Simulation summary

Task: estimate the r2SCAN+rVV10 result for K₃Bi₂ScS₆ (potassium bismuth scandium sulfide) (#164).
Answer: cell volume per atom 25.4 Å³/atom

Task: estimate the HSE06 result for Y₂CS (#194).
Answer: cell volume per atom 19.1 Å³/atom

Task: estimate the r2SCAN+rVV10 result for Cs₄RbSnP₃ (cesium rubidium tin phosphide) (#14).
Answer: cell volume per atom 36.4 Å³/atom

Q: What does r2SCANh give for SrBi2O4 (C2/m)?
A: The cell volume per atom is 19.0 Å³/atom.

Q: What does r2SCAN give for LiBa₃Nb₂O₅(BO₃)₂F (#38)?
A: The cell volume per atom is 13.6 Å³/atom.

Task: estimate the r2SCAN result for the Sr-Mg-Ga compound SrMg₃Ga₂ (#191).
Answer: cell volume per atom 24.2 Å³/atom

Q: What does r2SCAN+U give for Cs₂CuVO₅ (cesium copper vanadium oxide) (#11)?
A: The cell volume per atom is 20.2 Å³/atom.

Q: What does r2SCAN give for KMo₃Te₃ (potassium molybdenum telluride) (#176)?
A: The cell volume per atom is 27.4 Å³/atom.

Task: estimate the r2SCAN+rVV10 result for Hf(TeO₃)₂ (#14).
Answer: cell volume per atom 17.9 Å³/atom

Task: estimate the PBEsol result for ScHf₂TiN₄ (scandium hafnium titanium nitride) (#65).
Answer: cell volume per atom 10.8 Å³/atom

Task: estimate the r2SCAN+rVV10 result for TlSbS₂ (thallium antimony disulfide) (#14).
Answer: cell volume per atom 27.8 Å³/atom
In the lab, TlSbS2 (P-1) shows a volume of 26.66 Å³/atom (diffraction).

Task: estimate the r2SCAN result for the Re-Os-Ir compound Re₂OsIr (#25).
Answer: cell volume per atom 14.3 Å³/atom

Task: estimate the r2SCAN result for SbBr₃ (antimony(III) bromide) (#167).
Answer: cell volume per atom 33.1 Å³/atom
As measured, SbBr3 (P212121) has a volume of 34.39 Å³/atom (diffraction).

Q: What does r2SCAN+rVV10 give for RaSnS3 (P63/mmc)?
A: The cell volume per atom is 26.4 Å³/atom.

Task: estimate the r2SCAN result for Sm₂Hf₂O₇ (samarium hafnium oxide) (#227).
Answer: cell volume per atom 13.5 Å³/atom

Q: What does PBEsol give for A15 Nb₃Ga?
A: The cell volume per atom is 16.8 Å³/atom.
When Nb3Ga (Pm-3n) is measured, the volume is 17.21 Å³/atom (diffraction).

Q: What does PBEsol give for Ca2Pt3In (R-3m)?
A: The cell volume per atom is 19.5 Å³/atom.

Q: What does r2SCAN+rVV10 give for orthorhombic zinc tin nitride (#33)?
A: The cell volume per atom is 13.3 Å³/atom.

Task: estimate the r2SCAN+rVV10 result for Ni₂TeS₃ (#166).
Answer: cell volume per atom 18.4 Å³/atom

Q: What does r2SCAN give for Ti₂Ge₂N₅ (#164)?
A: The cell volume per atom is 11.0 Å³/atom.

Q: What does r2SCAN give for Nb₄VBe₂Si (niobium vanadium beryllium silicide) (#140)?
A: The cell volume per atom is 14.5 Å³/atom.

Q: What does r2SCAN give for Os₁₅PtSi₁₆ (osmium platinum silicide) (#146)?
A: The cell volume per atom is 13.5 Å³/atom.

Q: What does r2SCANh give for Sr₂LaGaV₂O₉ (#5)?
A: The cell volume per atom is 11.5 Å³/atom.

Task: estimate the r2SCAN+rVV10 result for ZnSe (Amm2).
Answer: cell volume per atom 23.4 Å³/atom
As measured, ZnSe (F-43m) has a volume of 22.55 Å³/atom (diffraction).

Q: What does r2SCAN give for NbRuSi (niobium ruthenium silicide) (#189)?
A: The cell volume per atom is 14.7 Å³/atom.

Q: What does r2SCAN give for CuBe₃GaO₅ (copper beryllium gallium oxide) (#160)?
A: The cell volume per atom is 8.4 Å³/atom.

Q: What does r2SCANh give for Sr₂HfZrSe₂S₄ (#11)?
A: The cell volume per atom is 24.1 Å³/atom.

Q: What does r2SCAN+D3 give for CdSiTe3 (P-31m)?
A: The cell volume per atom is 29.5 Å³/atom.

Task: estimate the r2SCAN result for CaBeTi₂O₆ (calcium beryllium titanium oxide) (#26).
Answer: cell volume per atom 10.3 Å³/atom

Task: estimate the r2SCANh result for Na₂Ge₃P₃ (#12).
Answer: cell volume per atom 24.1 Å³/atom

Q: What does HSE06 give for AlTa₈IO₂₅ (#82)?
A: The cell volume per atom is 13.3 Å³/atom.

Task: estimate the r2SCAN result for cattierite (cobalt disulphide).
Answer: cell volume per atom 14.1 Å³/atom
Measurements on CoS2 (Pa-3) find a volume of 14.16 Å³/atom (295 K, diffraction).